DFT results

GGA-PBEsol gives Ta2Nb2VN5 (#12) (at 9 GPa) a cell volume per atom of 9.9 Å³ per atom.
SevenNet-l3i5 (machine-learned potential) predicts that HfTiO4 (C2/m) (+3% biaxial strain in the (001) plane) has a cell volume per atom of 14.0 Å³ per atom.
SevenNet-l3i5+D3(BJ) (machine-learned potential) predicts that Na3V6N11 (#100) (at 10 GPa) has a cell volume per atom of 11.0 Å³ per atom.
When CoSe (P63/mmc) is measured, the volume is 15.12 Å³/atom (diffraction). MACE-MPA-0 (machine-learned potential) predicts that cobalt(II) selenide (#194) has a cell volume per atom of 15.0 Å³ per atom.
MACE-MPA-0 (machine-learned potential) gives W2MoO9 (#65) (at 5 GPa) a cell volume per atom of 15.2 Å³ per atom.
PBE+D3(BJ) predicts that AlBN2 (#164) (at 4.5 GPa) has a cell volume per atom of 10.9 Å³ per atom.
In the lab, MoS2 (R3m) at ambient pressure shows a volume of 17.68 Å³/atom (diffraction). PET-OMat-S+D3(BJ) (machine-learned potential) predicts that 3R-molybdenum disulfide (#160) (at 2 GPa) has a cell volume per atom of 16.7 Å³ per atom.
rev-vdW-DF2 predicts that LiAuTaBr6 (#146) has a cell volume per atom of 27.0 Å³ per atom.
GGA-PBE gives InGa3Al2N6 (#115) a cell volume per atom of 12.0 Å³ per atom.
When unstrained SiO2 (P1) is measured, the volume is 14.74 Å³/atom (diffraction). non-SCC DFTB (tight binding) gives silica (#1) (under biaxial strain of +1% in the (001) plane) a cell volume per atom of 16.3 Å³ per atom.
In the lab, unstrained HfGeO4 (I41/a) shows a volume of 10.34 Å³/atom (diffraction). PET-OMat-S (machine-learned potential) gives HfGeO4 (I41/a) (-0.5% uniaxial strain along [100]) a cell volume per atom of 10.5 Å³ per atom.
In the lab, NbN (Fm-3m) shows a volume of 10.57 Å³/atom (diffraction). GGA-PBE predicts that niobium nitride (#186) has a cell volume per atom of 13.3 Å³ per atom.
PET-MAD-S 1.6 (machine-learned potential) gives PbGeSi14 (#111) ([001] axis strained uniaxially by -0.8%) a cell volume per atom of 21.3 Å³ per atom.
As measured, NaPt3B (P6/mmm) has a volume of 14.67 Å³/atom (diffraction). GGA-PBEsol predicts that NaPt3B (P6/mmm) has a cell volume per atom of 14.6 Å³ per atom.
GGA-PBEsol predicts that W2NbGe2Si4 (#12) has a cell volume per atom of 14.2 Å³ per atom.
PET-OMat-S (machine-learned potential) predicts that RuMo (#221) has a cell volume per atom of 15.1 Å³ per atom.
Experimentally, Na2S (Fm-3m) at ambient pressure has a volume of 23.39 Å³/atom (diffraction). CHGNet 0.3.0 (machine-learned potential) predicts that sodium sulfide (#194) (at 2 GPa) has a cell volume per atom of 19.2 Å³ per atom.
In experiments on unstrained Bi2O3 (P-421c), the volume is 16.88 Å³/atom (diffraction). r2SCAN+D3(BJ) gives bismuth oxide (#227) (under biaxial strain of +0.5% in the (111) plane) a cell volume per atom of 17.6 Å³ per atom.
MACE-MPA-0 (machine-learned potential) gives titanium orthosilicate (#5) (under biaxial strain of +0.5% in the (100) plane) a cell volume per atom of 18.6 Å³ per atom.
GGA-PBE predicts that HgCdSeTe (#160) has a cell volume per atom of 33.3 Å³ per atom.
GGA-PBE gives WNiAl3 (#107) (at 5 GPa) a cell volume per atom of 13.8 Å³ per atom.
PET-MAD-S 1.6 (machine-learned potential) gives CdHgAsI (R3m) a cell volume per atom of 33.8 Å³ per atom.
LDA gives GeSi2O6 (#21) a cell volume per atom of 14.4 Å³ per atom.
GGA-PBEsol gives ZrTiSi4 (#12) (under biaxial strain of +1.6% in the (100) plane) a cell volume per atom of 15.5 Å³ per atom.
In the lab, PbS (Fm-3m) shows a volume of 25.98 Å³/atom (200 K, diffraction). r²SCAN predicts that rock-salt PbS (Fm-3m) has a cell volume per atom of 26.6 Å³ per atom.
PET-OMat-S (machine-learned potential) gives Ca4HfN4 (#2) a cell volume per atom of 17.1 Å³ per atom.
In experiments on unstrained ZnSiO3 (C2/c), the volume is 11.05 Å³/atom (diffraction). PET-OMat-S (machine-learned potential) gives zinc metasilicate (#44) (under biaxial strain of +1% in the (010) plane) a cell volume per atom of 9.2 Å³ per atom.
MACE-MPA-0 (machine-learned potential) gives In2GaScN4 (#6) a cell volume per atom of 14.6 Å³ per atom.
GGA-PBE gives PtNi3Ge2Si2 (#6) ([001] axis strained uniaxially by -4.5%) a cell volume per atom of 13.6 Å³ per atom.
GGA-PBE predicts that Hf5Ge3 (P63/mcm) (-1% biaxial strain in the (10-10) plane) has a cell volume per atom of 19.0 Å³ per atom.
Experiment gives Li2Te (Fm-3m) at ambient pressure a volume of 22.93 Å³/atom (diffraction). GGA-PBEsol gives Li2Te (Fm-3m) (at 4 GPa) a cell volume per atom of 19.9 Å³ per atom.
LDA gives SnGe (#119) (under biaxial strain of +1% in the (110) plane) a cell volume per atom of 22.3 Å³ per atom.